rhombohedral AgSr2PBr2 [R-3m] by an independent-particle absorption spectrum (r2SCAN+rVV10, shifted to HSE06's gap) -> birefringence at 589 nm 0.551, refractive index at 589 nm 2.71, calculated height of the onset of absorption above the band gap 0.05 eV
K3BC2N2 [Imm2] by r2SCAN+rVV10 -> energy of formation -0.25 eV/atom
NaLi5Sn2 [R3m] by r2SCAN -> energy of formation -0.33 eV/atom
cubic SnAuLi2 [F-43m] by PBEsol -> volume 16.7 Å³/atom; vs measured: volume 16.68 Å³/atom (diffraction)
cubic PtMgLiGe [F-43m], wavelength: 633, thickness: 10 by PBEsol, from the optical spectrum -> plasma energy of the free electrons 6.26 eV
hexagonal WCdN2 [P6_3/mmc], temperature: 300 by Boltzmann equation in PET-MAD, on a structure that the potential relaxed and DFT didn't -> mean lattice thermal conductivity at 300 K by the Boltzmann equation in a learned potential 28.89 W/(m K), lattice thermal conductivity in its best direction at 300 K by the Boltzmann equation in a learned potential 41.22 W/(m K), lattice thermal conductivity in its worst direction at 300 K by the Boltzmann equation in a learned potential 4.23 W/(m K), ratio of the best direction's lattice thermal conductivity to the worst's at 300 K by the Boltzmann equation in a learned potential 9.74, mean lattice thermal conductivity with one isotope of each element at 300 K by the Boltzmann equation in a learned potential 30.81 W/(m K), mean width of the phonons, as a share of their frequency, at 300 K by the Boltzmann equation in a learned potential 0.8 %
monoclinic Mg3B10 [C2/m] by r2SCAN -> calculated band gap 0.00 eV
Li3Pt2Bi2 [I-42d] by r2SCAN+rVV10, from the optical spectrum -> plasma energy of the free electrons 4.50 eV
hexagonal Ni3RbSe4 [P6/mmm] by r2SCAN -> energy of formation -0.55 eV/atom
Li2ICl [P3m1] by r2SCAN+rVV10 -> energy of formation -1.70 eV/atom
Ge(NH2)2 [Pbcn] by the Bethe-Salpeter equation (on r2SCAN's bands) -> height of the first bright exciton above the lowest singlet 1 meV, separation of the lowest singlet from the first that isn't dark 1 meV
monoclinic NbHfS6 [Pm] by r2SCAN+D4 -> density 4.82 g/cm³
hexagonal La2O2S [P-3m1], temperature: 300 by Boltzmann equation in PET-MAD, on a structure that the potential relaxed and DFT didn't -> share of the lattice thermal conductivity that is tunnelling between modes at 300 K by the Boltzmann equation in a learned potential 1 %, share of the heat-carrying phonons' scattering that is by four-phonon collisions at 300 K by the Boltzmann equation in a learned potential 4 %, free path beyond which half of the heat is carried at 300 K by the Boltzmann equation in a learned potential 65.9 nm
orthorhombic AgRbSe4 [P2_12_12_1] by r2SCAN+rVV10, harmonic -> root-mean-square displacement of Rb along one axis at 298 K by r2SCAN with dispersion forces 0.170 Å
trigonal Nb3ZnLiO9 [P3c1] by r2SCAN -> density 5.08 g/cm³, cohesive energy 6.08 eV/atom
CaCu2P2 [C2/m], no spin by r2SCAN -> volume 15.6 Å³/atom
Ta3Au7Cd6 [P4/mmm] by LDA -> density 15.36 g/cm³, states at Fermi level 0.36 per eV per atom
TiTa6W [R3m] by isotropic Eliashberg theory in PBEsol -> superconducting temperature by isotropic Eliashberg theory 7.8 K
rhombohedral InBiSe2I [R3m] by r2SCAN with spin-orbit coupling -> share of the conduction edge's spins on one axis in r2SCAN 50 %, spin splitting at the conduction edge in r2SCAN 319 meV, share of the valence edge's spins on one axis in r2SCAN 50 %, spin splitting at the valence edge in r2SCAN 66 meV, linear coefficient of the conduction edge's spin splitting in r2SCAN 2.65 eV Å
triclinic ordered ZnSiSb0.75As1.25 [P1] by r2SCAN -> volume 23.6 Å³/atom
PdSb2 [Pnnm] by r2SCAN -> share of sunlight that a flat surface absorbs 40 %, plasmonic quality −ε1/ε2 at 633 nm 0.00, reflectance at 633 nm 60 %, transmittance of daylight through a film 10 nm thick 13 %, contrast of the reflectance between polarisations at 633 nm 1 points, mean ε2 of the transitions between bands from 800 to 2500 nm 28.4
alpha-SnS [Pnma] by r2SCAN+rVV10 -> hole mass in the heaviest direction 3.65 mₑ, holes' distance to the next band at their edge 0.21 eV, electrons' least distance to the next band, among the states near their edge 0.72 eV, holes' least distance to the next band, among the states near their edge 0.00 eV, mean mass of the heavier carrier 0.48 mₑ; vs measured: hole mass 0.95 m_e (orthorhombic, density-of-states)
K2NbSbO6 [Fm-3m] by PBEsol -> density 5.13 g/cm³
orthorhombic PtNa2S2 [Cmc2_1] by r2SCAN -> net moment 0.00 μB/atom